DFT results

## HgBr in I4/mmm, #139
r²SCAN+rVV10 shifted to the HSE06 gap results
ordinary refractive index at 589 nm: 2.27
c-axis refractive index at 589 nm: 3.13
measured: refractive index 2.1273 (at 632.8 nm, in the basal plane, Brewster angle), refractive index 2.98 (at 632.8 nm, along c)

## ScZrFeGe2 in C2/m, #12
r2SCAN meta-GGA results
shear modulus: 75.6 GPa
Young's modulus: 187 GPa
Poisson's coefficient ν: 0.24
crystal density: 6.48 g/cm³
hydrostatic bulk modulus: 120 GPa
universal anisotropy index A^U: 0.11

## K7PbBi2B15O30 in R32, #155
r²SCAN shifted to the HSE06 gap+SOC results
direct optical absorption onset E_onset at 1 μm⁻¹: 4.54 eV
theoretical offset of the absorption onset above the band gap: 0.59 eV
direct optical absorption onset E_onset at 10 μm⁻¹: 4.73 eV
α_direct at λ = 589 nm: 0.00 per μm
maximum theoretical PV efficiency for a 0.5-micrometer-thick absorber (direct absorption only): 0.0 %

## BaCrF5 in C2/c, #15
r²SCAN+U results
distance to the convex hull: 95 meV atom⁻¹
crystal density: 3.86 g/cm³

## YRhF6 in R-3, #148
r²SCAN+SOC results
valence-band split-off energy: 0.24 eV
magnitude of the valence-band spin splitting: 0.00 meV
linear-in-k valence-band spin-splitting parameter: 0.00 eV Å
conduction-band spin splitting Δc: 0.00 meV
conduction-band spin-splitting coefficient α: 0.00 eV Å

## Cr2N in P-31m, #162
r2SCAN meta-GGA results
maximum spin moment within an atomic sphere: 1.99 Bohr magnetons

## Th3P4-type Nd3S4
r2SCAN meta-GGA results
λ at the reflectance dip: 580 nm
reflectance at the dip: 16 %

## Mn5Ti(PO4)6 in P1, #1
r²SCAN+U results
electron effective mass along an axis tilted 4 degrees from [110]: 0.85 m_e
electron effective mass along an axis tilted 4 degrees from [1−10]: 0.91 m_e
electron mass 3° off the ab-plane normal: 28 m_e